DFT results

When a cubic germanium monotelluride(100) slab (18.0 Å film) is calculated with rVV10 (remark: doubtful: the cells may differ in a second way, such as a distortion that only some of them made, so their differences needn't come from the stated change), the ionization potential is 4.42 eV. In experiments on BaS (cubic, Fm-3m), the ionisation energy is 4.9 eV (298 K, photoelectric threshold). When a rock-salt barium sulphide(110) slab (space group Fm$\bar{3}$m) (6.8 Å film) is calculated with BLYP+D3(BJ), the ionization potential is 2.67 eV. We ran HSE06@PBE on a hafnium orthosilicate(001) slab (space group P2$_{1}$/c) (5.0 Å film) and found that its ionization potential is 7.40 eV. When a PbMgSSe(11$\bar{2}$0) slab (space group R3m) (6.0 Å film) is calculated with DFT (PBEsol), the ionization potential is 4.54 eV. When the (001) facet of α-sodium trioxovanadate(V) (5.5 Å film) is calculated with DFT (PBEsol), the ionization potential is 7.34 eV. When a neutral sulfur antisite on the tungsten site (next to 5 S and 1 Se) in a sheet of W$_{2}$MoS$_{5}$Se (27-atom cell) is calculated with r2SCAN meta-GGA (remark: doubtful), the ionization potential is 5.37 eV. When an YAl$_{3}$N$_{4}$(100) slab (space group C2/m) (9.9 Å film) is calculated with DFT (PBE), the ionization potential is 3.84 eV. When a 2D sheet of PbSnO$_{2}$ (space group P4/nmm) (1 layer) is calculated with PBE+D3(BJ) (remark: doubtful), the ionization potential is 5.61 eV. When a film, in (001) orientation, of lutetium mononitride (about 10 Å thick, with Sc for the outermost Lu) is calculated with DFT (PBEsol), the ionization potential is 3.56 eV. We ran DFT (PBE) on the (11-20) surface of ScAlO3 (space group R3c) (10.2 Å film) and found that its ionization potential is 6.69 eV. We ran r2SCAN meta-GGA on a Ga$_{3}$P$_{2}$As(11$\bar{2}$0) slab (space group P3m1) (3.9 Å film) and found that its ionization potential is 5.66 eV. When an In$_{3}$PAsSb(010) slab (space group Imm2) (4.4 Å film) is calculated with r2SCAN meta-GGA, the ionization potential is 4.97 eV. We ran DFT (PBE) on a sheet of InGaSTe (remark: doubtful) and found that its ionization potential is 5.21 eV. When the (10-11) surface of ilmenite-type LiNbO3 (space group R-3) (8.7 Å film) is calculated with DFT (PBE), the ionization potential is 7.32 eV. We ran DFT-LDA on a germanium diselenide(110) slab (space group I$\bar{4}$2d) (6.4 Å film) and found that its ionization potential is 5.92 eV. When a film, in (110) orientation, of aluminum arsenide (about 12 Å thick) is calculated with rSCAN, the ionization potential is 5.66 eV. As measured, WS2 (R3m) has an ionisation energy of 5.74 eV (film, 1 layer). We ran DFT-LDA on a 2D sheet of tungsten disulphide (space group P6$_{3}$/mmc) (2 layers) and found that its ionization potential is 5.51 eV. When a 2D sheet of HfSSe is calculated with DFT (PBE), the ionization potential is 5.83 eV. We ran DFT (PBEsol) on an Al$_{2}$GaP$_{2}$As(11$\bar{2}$0) slab (space group P3m1) (3.9 Å film) and found that its ionization potential is 5.74 eV. When an ordered PbS$_{0.6}$Se$_{0.4}$(010) slab (space group Immm) (12.2 Å film) is calculated with DFT (PBE), the ionization potential is 4.48 eV. We ran DFT (PBE) on a silver aluminium sulfide(11$\bar{2}$0) slab (space group P3m1) (15.7 Å film) and found that its ionization potential is 5.86 eV. We ran rev-vdW-DF2 on a 2D sheet of beta-indium monoselenide (space group P6$_{3}$/mmc) (2 layers) and found that its ionization potential is 5.91 eV. We ran DFT (PBEsol) on the (010) surface of Ge2STe (space group Cm) (9.9 Å film) and found that its ionization potential is 4.71 eV. When the (100) surface of Sr2MgWO6 (space group I4/m) (5.5 Å film) is calculated with DFT (PBEsol), the ionization potential is 4.94 eV. We ran r²SCAN+D3(BJ) on a 2D sheet of indium(III) bromide (space group C2/m) (1 layer) and found that its ionization potential is 7.65 eV. When an ordered PbS$_{0.5}$Se$_{0.5}$(100) slab (space group P4/nmm) (8.6 Å film) is calculated with r2SCAN meta-GGA, the ionization potential is 4.69 eV. When the (11-20) surface of InGaNSb (space group P3m1) (7.8 Å film) is calculated with vdW-DF-C09, the ionization potential is 4.49 eV. When the (100) surface of B3Sb2As (space group Imm2) (7.2 Å film) is calculated with SCAN, the ionization potential is 5.17 eV. We ran HSE06@PBE on an aluminium tantalate(100) slab (space group C2/m) (11.6 Å film) and found that its ionization potential is 8.92 eV. We ran PBEsol+D3(BJ) on a sheet of 1T-SnSe2 (space group P-3m1) (5 layers) and found that its ionization potential is 5.84 eV. When an Y$_{2}$Pt$_{2}$BiSb(11$\bar{2}$0) slab (space group R3m) (4.7 Å film) is calculated with DFT (PBE), the ionization potential is 3.48 eV. When a sheet of MoWTe4 (space group C2/m) (1 layer) is calculated with r²SCAN+rVV10, the ionization potential is 4.98 eV.